First-principles data

| formula | space group | case | theory | remark | result | experiment |
|---|---|---|---|---|---|---|
| UNCl | #129 | - | r²SCAN | - | distance between the nearest uranium and nitrogen atoms 2.29 Å; distance between the nearest uranium and chlorine atoms 3.15 Å | - |
| ScNaCl₄ | #60 | - | r2SCAN+rVV10 | - | averaged Na self-IFC 35 N/m; averaged Sc self-IFC 175 N/m; averaged Cl self-IFC 72 N/m | - |
| TaMnMg₂O₆ | #1 | - | r2SCAN+U and HSE06 | signs depend on the cell's orientation | piezoelectric coefficient e11 0.00 C/m2; piezoelectric coefficient e12 0.06 C/m2; piezoelectric coefficient e13 -0.17 C/m2; piezoelectric coefficient e14 0.28 C/m2; piezoelectric coefficient e15 -0.14 C/m2; piezoelectric coefficient e16 -0.17 C/m2 | - |
| Pb2InI5 | I4/mcm | - | HSE06 | - | optical permittivity ε_opt 7.14; index of refraction 2.67; birefringence Δn 0.168; reflectivity below the band gap 0.207; electronic contribution to the polarizability 47.4 Å³ per formula unit | - |
| CuSmP₂ | #139 | - | HSE06 | - | conductivity-to-relaxation-time ratio (undoped, a direction, 300 K) 880 ×10¹⁸ per Ω m s; conductivity-to-relaxation-time ratio (undoped, a direction, 600 K) 870 ×10¹⁸ per Ω m s; conductivity-to-relaxation-time ratio (undoped, a direction, 900 K) 840 ×10¹⁸ per Ω m s; intrinsic σ/τ along c at 300 K 33 ×10¹⁸ per Ω m s; intrinsic σ/τ along c at 600 K 33 ×10¹⁸ per Ω m s; intrinsic σ/τ along c at 900 K 33 ×10¹⁸ per Ω m s | - |
| Sr3W2O9 | C2/c | holes | HSE06 with spin–orbit coupling | - | Seebeck coefficient at 600 K and a carrier concentration of 1e+18 cm⁻³ 782 μV/K; Seebeck coefficient at 600 K and a carrier concentration of 1e+19 cm⁻³ 583 μV/K; Seebeck coefficient at 600 K and a carrier concentration of 1e+20 cm⁻³ 385 μV/K; Seebeck coefficient at 600 K and a carrier concentration of 1e+21 cm⁻³ 189 μV/K | - |
| NaCo(SO₄)F·2H₂O | #11 | - | r2SCAN+U | - | one-dimensional rms displacement of Na atoms at 298 K 0.158 Å; one-dimensional rms displacement of Co atoms at 298 K 0.095 Å; one-dimensional rms displacement of H atoms at 298 K 0.177 Å; one-dimensional rms displacement of S atoms at 298 K 0.097 Å; one-dimensional rms displacement of O atoms at 298 K 0.132 Å; one-dimensional rms displacement of F atoms at 298 K 0.119 Å | - |
| SrBa₂Si₆O₁₂N₂ | #147 | - | r²SCAN | - | E_hull 0.0 meV per atom; cohesion energy 6.30 eV/atom; mass density 4.01 g/cm³ | - |
| WC-type NbN | P-6m2 | at 600 K | r²SCAN | metallic, and in good metals electrons carry most of the heat; by PBEsol, their part is 24 W/(m K) at 300 K; the lattice part leaves out scattering by electrons, so may be too high | lattice contribution to the thermal conductivity parallel to a 77 W m-1 K-1; κL,b 77 W m-1 K-1; phonon thermal conductivity parallel to c 86 W m-1 K-1 | - |
| La₃SiO₂N₃ | #42 | - | r²SCAN | - | index of refraction for a-polarized light 2.535; refractive index for light polarized along the b axis 2.502; index of refraction for c-polarized light 2.509 | - |
| Nb | Im-3m | - | r²SCAN | - | mean linear thermal expansivity at 1000 K 8.9 ppm/K; mean linear thermal expansivity at 1300 K 9.1 ppm/K | - |
| AlMg₃₀CuO₃₂ | #123 | - | r²SCAN | - | √⟨u_c²⟩ of O at 298 K 0.063 Å; u_rms of O perpendicular to c at 298 K 0.063 Å | - |
| RbCO₂N₄ | #15 | - | HSE06 | - | optical permittivity ε_opt 2.91; index of refraction 1.71; birefringence Δn 0.602; reflectivity below the band gap 0.068; electronic contribution to the polarizability 10.6 Å³ per formula unit | - |
| beta-K₂Te₂ | #194 | - | HSE06 with spin–orbit coupling | - | 600 K intrinsic carrier concentration 3.5e+14 per cm³; 900 K intrinsic carrier concentration 3.6e+16 per cm³ | - |
| SrAl₂O₇B₂ | #167 | - | r²SCAN | - | axial strain εa (%) at a volume strain of 1% 0.28; percent expansion of the c axis for 1% volume expansion 0.45 | - |
| AlIn₂AsSe₃ | #8 | - | r2SCAN+rVV10 and r2SCAN | - | single-crystal elastic constant C46 5.7 GPa | - |
| ZnRbBP₂O₈ | #2 | electrons as charge carriers | HSE06 with spin–orbit coupling | - | Seebeck coefficient at 300 K and a carrier concentration of 1e+18 cm⁻³ -416 μV/K; Seebeck coefficient at 300 K and a carrier concentration of 1e+19 cm⁻³ -224 μV/K; Seebeck coefficient at 300 K and a carrier concentration of 1e+20 cm⁻³ -75 μV/K | - |
| Hf2NbTe2 | I4/mmm | - | r²SCAN | - | superconducting gap parameter Δ 0.024 meV; London penetration length 66 nm; ξ 3300 nm; electronic heat capacity coefficient renormalised by electron-phonon coupling 7.2 mJ/(K² mol of formula units); DOS at EF summed over both spin channels 0.45 per eV per atom; plasma frequency ωp 3.5 eV | - |
| YLaO₂Te | #107 | at 300 K | r²SCAN | - | median phonon mean free path for heat conduction 10 nm; κ-weighted median phonon speed 2.5 km/s; median τ of heat-carrying phonons 5.2 ps | - |
| YB2C2 | P4/mbm | - | r²SCAN | - | superconducting Tc for a Coulomb pseudopotential of 0.10 4.7 K; superconducting Tc for a Coulomb pseudopotential of 0.16 1.4 K | - |
| In₄PdLa | #63 | - | r²SCAN | - | electron–phonon coupling constant λ 0.36; percentage of the electron-phonon coupling constant λ from the three lowest branches 17 %; superconducting transition temperature 0.00 K; Tc^aniso 0.00 K; electronic heat capacity coefficient renormalised by electron-phonon coupling 6.4 mJ/(K² mol of formula units); DOS at EF summed over both spin channels 0.33 per eV per atom | - |
| Nb₂Cu₃O₈ | #2 | at 600 K | r²SCAN | - | phonon frequency below which 50% of the heat is carried 58 1/cm; phonon frequency below which 90% of the heat is carried 292 1/cm | - |
| pyrite-type NiAs2 | Pa-3 | - | r²SCAN | - | volume per atom 15.8 Å³ per atom | volume = 16.01 Å³/atom (diffraction) |
| CrScLa₂S₆ | #14 | - | r²SCAN | - | one-dimensional rms displacement of La atoms at 298 K 0.093 Å; one-dimensional rms displacement of Sc atoms at 298 K 0.084 Å; one-dimensional rms displacement of Cr atoms at 298 K 0.076 Å; one-dimensional rms displacement of S atoms at 298 K 0.091 Å | - |